Computed values

compound, space group, case, method, remark, result, lab value
orthorhombic SiSe2, Ibam, -, r²SCAN0, -, average volume per atom 30.6 Å³ per atom, volume = 28.28 Å³/atom (diffraction)
Tl4Nb2S11, P-1, -, vdW-DF-cx, -, computed smallest valence-to-conduction band separation at the same k-point 1.14 eV, -
wulfenite (PbMoO4), "I41/a, no. 88", -, HSE06, without LO-TO splitting, highest-frequency Γ mode without LO–TO splitting 919 cm^-1, "highest zone-centre phonon = 876 cm⁻¹ (tetragonal wulfenite, powder, Raman spectroscopy)"
CdI2-type VCl2, -, -, r²SCANh, -, computed smallest valence-to-conduction band separation at the same k-point 3.88 eV, -
YNiC2, Amm2, -, HSEsol, -, Debye temperature (ΘD) 633 K, "YNiC2 (Cm): Debye temperature = 582 K (calorimetric, relaxation calorimetry)"
cubic Cd4As2I3, "Pa-3, no. 205", geometry: r2SCAN-rVV10, "r²SCAN+rVV10 with independent particles and HSE06's gap, where absorption reaches 1 per μm", -, computed optical bandgap (Eg^opt) 2.35 eV, -
orthorhombic Ta3N5, -, -, vdW-DF-cx, -, ΔHf -1.17 eV per atom, "formation enthalpy = -849.8 kJ/mol, or -1.101 eV/atom (powder, high-temperature oxide melt drop solution calorimetry)"
orthorhombic Cd4P2I3, "Pbca, no. 61", -, PBE, -, average volume per atom 30.3 Å³ per atom, volume = 28.83 Å³/atom (diffraction)
CaWO4, I41/a, -, PBE+U, the highest of several in any direction, Γ-point LO phonon wavenumber 868 cm^-1, -
cotunnite-type CaH2, "Pnma, no. 62", -, optB88-vdW, -, unit cell dimension a 5.854 Å; length of lattice vector b 3.536 Å; cell length c 6.740 Å, "a = 5.945, b = 3.592, c = 6.805 Å (powder X-ray diffraction, on the paper's own axes)"
chalcopyrite ZnSnAs2, -, -, LDA, -, elastic stiffness coefficient c33 97.7 GPa; elastic stiffness coefficient c44 45.8 GPa; elastic stiffness coefficient c66 46.0 GPa, -
orthorhombic Bi2WO6, "Pca21, no. 29", -, r²SCAN0, -, unit cell dimension a 5.453 Å; length of lattice vector b 16.490 Å; cell length c 5.489 Å, "a = 5.434, b = 16.432, c = 5.456 Å (296 K, diffraction, on the paper's own axes)"
hexagonal W5B21, "P63/m, no. 176", -, r2SCAN, -, energy required to separate the solid into free neutral atoms 6.76 eV per atom, -
SmBiW2O9, Pnma, on the r2SCAN structure, DD-RSH-CAM, 4f levels left out, computed band gap 5.36 eV, -
Pd3Si, Pnma, -, revPBE+D3, -, ΔHf -0.67 eV per atom, formation enthalpy = -252.3 kJ/mol
triclinic Rb2In2(Te4O10)(TeO3)2, "P-1, no. 2", at the r²SCAN equilibrium geometry, evGW0, -, computed smallest valence-to-conduction band separation at the same k-point 5.46 eV, -
alpha-LiBO2, -, -, HSEsol, -, unit cell dimension a 5.783 Å; length of lattice vector b 4.328 Å; cell length c 6.397 Å; beta 114.85 °, "a = 5.853, b = 4.346 Å (monoclinic, infinite BO2 chains, single crystal, P2_1/c setting, single-crystal XRD, on the paper's own axes)"
cubic ScN, -, -, PBE, -, computed band gap 0.00 eV, band gap = 0.9 eV
cubic CsPbCl3, -, -, r²SCANh, -, computed smallest valence-to-conduction band separation at the same k-point 2.94 eV, -
AuTeI, P21/c, on the r2SCAN+rVV10 structure, G0W0 from r²SCAN, -, computed smallest valence-to-conduction band separation at the same k-point 1.63 eV, "optical gap = 0.9 eV (approximate value, spectral reflectance)"
monoclinic CaTe2O5, "P21/c, no. 14", -, LDA, -, average volume per atom 15.7 Å³ per atom, "volume = 16.87 Å³/atom (293 K, diffraction)"
NZP-type RbTi2(PO4)3, -, -, r²SCANh, -, ΔHf -2.82 eV per atom, -
ottemannite Sn2S3, "Pnma, no. 62", -, rVV10, -, ΔHf -0.47 eV per atom, "formation enthalpy = -254.5 kJ/mol (powder, 298 K, Knudsen effusion mass loss)"
triclinic Ba2B10O17, "P-1, no. 2", -, r²SCAN+rVV10, -, energy required to separate the solid into free neutral atoms 6.80 eV per atom, -